Computed values

orthorhombic FeCoB$_{2}$ in Pmn2$_{1}$, orthorhombic, -1.5% (010) biaxial strain by MACE-MPA-0 (machine-learned potential) => atomic volume 7.6 Å3/atom
rhombohedral InGaS$_{2}$ in R3m, rhombohedral, -1% (0001) biaxial strain by PBE+D3(BJ) => atomic volume 23.3 Å3/atom
Ta in Fm-3m by PBE => atomic volume 18.8 Å3/atom [measured: Ta (P-421m): volume = 18.44 Å³/atom (295 K, diffraction)]
tetragonal ZnSnCd$_{2}$O$_{4}$ in I4mm, tetragonal by rev-vdW-DF2 => atomic volume 15.5 Å3/atom
monoclinic AgFe$_{2}$F$_{7}$ in C2/c, monoclinic by PBE+U => atomic volume 14.1 Å3/atom
hexagonal SiC in P6$_{3}$/mmc, hexagonal, uniaxially strained by +1% along [11$\bar{2}$0] by CHGNet 0.3.0 (machine-learned potential) => atomic volume 8.5 Å3/atom [measured: unstrained SiC (R3m): volume = 10.36 Å³/atom (diffraction)]
InGa3Sb4 in R3m, at 8 GPa by PBE+D3(BJ) => atomic volume 26.8 Å3/atom
monoclinic Y$_{3}$InN$_{4}$ in C2/c, monoclinic by MACE-MPA-0+D3(BJ) (machine-learned potential) => atomic volume 14.0 Å3/atom
trigonal PbCl$_{2}$ in P3m1, trigonal by LDA => atomic volume 28.3 Å3/atom [measured: PbCl2 (Pnma): volume = 25.91 Å³/atom (diffraction)]
hexagonal Ge in P6$_{3}$/mmc, hexagonal by PBEsol => atomic volume 18.6 Å3/atom [measured: Ge (Fd-3m): volume = 22.63 Å³/atom (diffraction)]
orthorhombic Gd$_{5}$V$_{2}$B$_{7}$ in Cmmm, orthorhombic by PBE+U => atomic volume 16.8 Å3/atom
tetragonal V$_{5}$CN$_{4}$ in I4/m, tetragonal by PET-OMat-S (machine-learned potential) => atomic volume 8.8 Å3/atom
hexagonal BN in P$\bar{6}$m2, hexagonal by rev-vdW-DF2 => atomic volume 8.9 Å3/atom [measured: BN (F-43m): volume = 5.91 Å³/atom (diffraction)]
MoMnN in C2/c by PBE => atomic volume 11.1 Å3/atom
orthorhombic TaNbN$_{2}$ in Pmm2, orthorhombic by LDA => atomic volume 10.5 Å3/atom
Fe in P4132 by PBEsol => atomic volume 10.8 Å3/atom [measured: Fe (Im-3m): volume = 11.64 Å³/atom (10 K, diffraction)]
zincblende CdSe in F$\bar{4}$3m, cubic by PBE+U => atomic volume 29.8 Å3/atom [measured: CdSe (P63mc): volume = 28.05 Å³/atom (diffraction)]
orthorhombic Nb$_{3}$Fe$_{2}$Ga$_{6}$ in Pmmn, orthorhombic by PBE => atomic volume 15.4 Å3/atom
monoclinic GeSi$_{8}$C$_{3}$ in Cm, monoclinic by PBE => atomic volume 16.3 Å3/atom
rhombohedral Sb$_{2}$B$_{3}$N$_{5}$ in R3m, rhombohedral by PBEsol => atomic volume 9.4 Å3/atom
rhombohedral ScBi$_{2}$MnO$_{6}$ in R3, rhombohedral by SevenNet-l3i5 (machine-learned potential) => atomic volume 13.5 Å3/atom
cubic BaZrO3 in Pm-3m, -2% biaxial strain in the (111) plane by rigid-ion Morse (force field) => atomic volume 14.4 Å3/atom [measured: unstrained BaZrO3 (Pm-3m): volume = 14.73 Å³/atom (diffraction)]
trigonal ScF$_{3}$ in P$\bar{3}$m1, trigonal, pressure: 12 GPa by PET-OMat-S+D3(BJ) (machine-learned potential) => atomic volume 11.1 Å3/atom [measured: ScF3 (Pm-3m) at ambient pressure: volume = 16.15 Å³/atom (300 K, diffraction)]
cubic WSi$_{2}$ in Fm$\bar{3}$m, cubic by PBEsol => atomic volume 16.6 Å3/atom [measured: WSi2 (I4/mmm): volume = 13.48 Å³/atom (diffraction)]
hexagonal YH$_{3}$O$_{3}$ in P6$_{3}$, hexagonal by PBEsol => atomic volume 8.3 Å3/atom [measured: YH3O3 (P63/m): volume = 8.59 Å³/atom (diffraction)]
monoclinic InB$_{3}$O$_{6}$ in C2, monoclinic by PBE => atomic volume 12.4 Å3/atom
hexagonal LaRu$_{3}$Si$_{2}$ in P6/mmm, hexagonal by PBEsol => atomic volume 16.3 Å3/atom [measured: LaRu3Si2 (P63/m): volume = 16.55 Å³/atom (diffraction)]
TiIr3O8 in Cmmm, +2% uniaxial strain along [001] by PBEsol => atomic volume 10.7 Å3/atom
tetragonal PbGeSe$_{2}$ in P4/mmm, tetragonal by PET-OMat-S (machine-learned potential) => atomic volume 26.9 Å3/atom
orthorhombic RuCo$_{3}$Si$_{8}$ in Cmmm, orthorhombic, pressure: 2.5 GPa by GFN1-xTB (tight binding) => atomic volume 14.2 Å3/atom
rhombohedral ZnSnO$_{3}$ in R32, rhombohedral, +1.2% (0001) biaxial strain by rigid-ion Morse (force field) => atomic volume 11.3 Å3/atom
RuNbO4 in Cmmm by PBEsol => atomic volume 11.0 Å3/atom